How well do first-principles methods describe SrAgSb (P63/mmc)?

Debye temperature: experiment: 243 K (polycrystal, from elastic constants, from room-temperature ultrasonic sound velocities) | calculated: r²SCAN+rVV10 246 K
Lattice constant c: experiment: 8.532 Å (diffraction) | calculated: r2SCAN 8.688 Å; PBEsol 8.476 Å
Longitudinal speed of sound: experiment: 3.803 km/s (polycrystal, 295 K, ultrasonic pulse) | calculated: r²SCAN+rVV10 3.84 km/s
Lattice constant a: experiment: 4.762 Å (diffraction); 4.763 Å (single crystal, powder XRD) | calculated: PBEsol 4.729 Å; r2SCAN 4.779 Å
Volume: experiment: 27.93 Å³/atom (diffraction) | calculated: PBEsol 27.36 Å³/atom; r²SCAN+rVV10 28.02 Å³/atom; r2SCAN 28.62 Å³/atom; PBEsol+D3(BJ) 25.79 Å³/atom; PET-OMAD-S (machine-learned potential) 27.41 Å³/atom; SevenNet-0+D3(BJ) (machine-learned potential) 27.35 Å³/atom; mBEEF 28.8 Å³/atom; HSE06 28.71 Å³/atom; PBE 29.07 Å³/atom
Transverse speed of sound: experiment: 2.236 km/s (polycrystal, 295 K, ultrasonic pulse) | calculated: r²SCAN+rVV10 2.27 km/s